DFT results

With GGA-PBEsol, we obtain for LaPdPb2 (P4/mmm) a bulk modulus B of 73 GPa.

With LDA, we obtain for hexagonal Ni3Sn (remark: doubtful) a DOS near E_F (about ±0.2 eV) of 0.538 states/eV per atom.

Calculations on Cu3Pd3Sn2 (P-6m2, no. 187) (in the Ni3Cu3Sn2 lattice) with GGA-PBEsol yield a calculated energy band gap of 0.00 eV.

With PBE+D3, we obtain for tetragonal CsO2 (I4/mmm, no. 139) an atomic volume of 25.3 Å^3/atom. In the lab, CsO2 (I4/mmm) shows a volume of 24.55 Å³/atom (diffraction).

Calculations on HfTi2C2N (P-3m1) with PET-OMat-S (machine-learned potential) yield an atomic volume of 10.8 Å^3/atom.

With HSE06@PBE, we obtain for AlH3 (R-3c, no. 167) (pressurized to 6 GPa) a calculated energy band gap of 3.90 eV. In the lab, AlH3 (R-3c) at ambient pressure shows an optical gap of 3.72 eV (powder, UV-vis diffuse reflectance absorption edge).

Calculations on HfNi2Si2 (I4/mmm) with GGA-PBEsol yield a DOS near E_F (about ±0.2 eV) of 0.521 states/eV per atom, an isotropic shear modulus μ (Hill approximation) of 82.92 GPa, a VRH Young's modulus of 217.3 GPa, an elastic stiffness c11 of 269.6 GPa, an elastic stiffness c12 of 129.5 GPa and an elastic stiffness c13 of 158.3 GPa.

With r²SCAN, we obtain for B2 WMo (Pm-3m) an atomic volume of 15.8 Å^3/atom.

Calculations on Cs2PtC2 (P-3m1) with GGA-PBE yield an atomic volume of 30.2 Å^3/atom. Experimentally, Cs2PtC2 (P-3m1) has a volume of 28.71 Å³/atom (diffraction).

Calculations on antifluorite Li2Te (Fm-3m, no. 225) (pressurized to 1.5 GPa) with HSE06@PBE yield a calculated energy band gap of 3.05 eV.

With PET-OMAD-S (machine-learned potential), we obtain for bcc Sr a bulk modulus B of 12 GPa. In the lab, Sr (Fm-3m) shows a bulk modulus of 11.6 GPa (300 K).

Calculations on Al2NbRu (I-4m2, no. 119) with r2SCAN+SOC yield a calculated energy band gap of 0.00 eV.

With optB88-vdW, we obtain for AlIn2N4Sc (I-4m2, no. 119) (remark: doubtful) a m_e* of 0.16 m0.

Calculations on Rb2Sb2Al2O7 (P-3m1) with GGA-PBEsol yield an atomic volume of 18.1 Å^3/atom.

Calculations on B1 BrNa (under uniaxial strain of -2% in the [001] direction) with HSE06@PBE yield a calculated energy band gap of 5.35 eV. As measured, unstrained BrNa (Fm-3m) has a band gap of 7.4 eV.

Calculations on CaPb3 (Pm-3m, no. 221) with LDA yield a DOS near E_F (about ±0.2 eV) of 0.345 states/eV per atom.

With SevenNet-0 (machine-learned potential), we obtain for B2 AlRu ((001) plane strained biaxially by +2.4%, remaining dimensions unchanged) an elastic strain energy of 16.90 meV per atom and an avg. in-plane stress (+ = tension) of 7.851 GPa.

With revPBE, we obtain for CsN2 (I4/mmm, no. 139) a formation energy of -0.30 eV atom⁻¹.

Calculations on zinc-blende BP (F-43m) (+0.75% uniaxial strain along [111]) with GW (G0W0@PBE) yield a calculated energy band gap of 1.90 eV. In the lab, unstrained BP (F-43m) shows a band gap of 2.02 eV.

Calculations on Si2GeSn (Fmm2) (-1% uniaxial strain along [010]) with r²SCAN yield a lattice constant a of 4.056 Å, a b-axis lattice constant of 9.610 Å, a length of lattice vector c of 10.37 Å, a ρ of 4.067 g/cm3, a mean distance to the closest neighbouring atom of 2.445 Å and a shortest center-to-vertex distance in the Si coordination polyhedron of 2.384 Å.

Calculations on zinc-blende SZn (pressurized to 10 GPa) with PET-OMAD-S (machine-learned potential) yield a bulk modulus B of 120 GPa. Experiment gives SZn (zincblende, F-43m) at ambient pressure a bulk modulus of 75 GPa.

With r²SCAN, we obtain for AlNiRh (P3m1, no. 156) an elastic stiffness c13 of 111.3 GPa, an elastic stiffness c33 of 403.7 GPa, an elastic stiffness c44 of 70.04 GPa, a Drude plasma energy ħω_p averaged over directions of 5.507 eV, a free-carrier plasma energy in the ab plane of 6.231 eV and a Drude ħω_p (c-axis component) of 3.652 eV.

With GGA-PBEsol, we obtain for Al4N3As (R3m) a DOS near E_F (about ±0.2 eV) of 0.111 states/eV per atom.

With GGA-PBEsol, we obtain for LaB6 (Pm-3m) (-0.8% biaxial strain in the (001) plane) an electrical resistivity at 300 K of 6.4 μΩ·cm. In experiments on unstrained LaB6 (simple cubic, CsCl-type, Pm-3m), the resistivity is 15 μΩ cm (293 K).

Calculations on BGaNP (P3m1, no. 156) (+2.4% isotropic strain within the (0001) plane) with GGA-PBE yield an atomic volume of 12.6 Å^3/atom.

With GGA-PBEsol, we obtain for half-Heusler MgPtSb a ρ of 9.178 g/cm3, a mean distance to the closest neighbouring atom of 2.716 Å, a lattice constant a of 6.273 Å and a ⟨d⟩ from the Pt site to its 8 NNs of 2.716 Å. In experiments on it, a = 6.263 Å (filled zincblende type).

Calculations on rock-salt ClLi (Fm-3m, no. 225) (pressurized to 5 GPa) with PBE+D3 yield an atomic volume of 14.8 Å^3/atom. Measurements on ClLi (Fm-3m) at ambient pressure find a volume of 17.00 Å³/atom (diffraction).

With r²SCAN, we obtain for CsCl-type FeTi (in the TiRu lattice) (remark: doubtful) a DOS near E_F (about ±0.2 eV) of 0.704 states/eV per atom, an average band velocity magnitude at E_F of 4.481 10⁵ m/s, a spin polarisation in the vicinity of the Fermi level of -30.49 % and a largest atomic spin magnetic moment of 2.211 μ_B.

Calculations on Al5Ni (P4/mmm, no. 123) with r²SCAN yield a lattice constant a of 2.787 Å, a length of lattice vector c of 11.22 Å, a ρ of 3.690 g/cm3 and a mean distance to the closest neighbouring atom of 2.635 Å.

With PBE+D3(BJ), we obtain for fluorite-type Cl2Sr (+1% isotropic strain within the (001) plane) an atomic volume of 28.4 Å^3/atom. In experiments on unstrained Cl2Sr (Fm-3m), the volume is 28.23 Å³/atom (diffraction).

Calculations on Al2GaN4Sc (P4mm, no. 99) with GGA-PBEsol (remark: doubtful) yield an ε_∞ (isotropic average) of 9.014 and a n_∞ (orientational average) of 3.002.

Calculations on rock-salt BrCs (Fm-3m, no. 225) with HSE06@PBE yield a calculated energy band gap of 5.56 eV. As measured, BrCs (Pm-3m) has a band gap of 7.3 eV.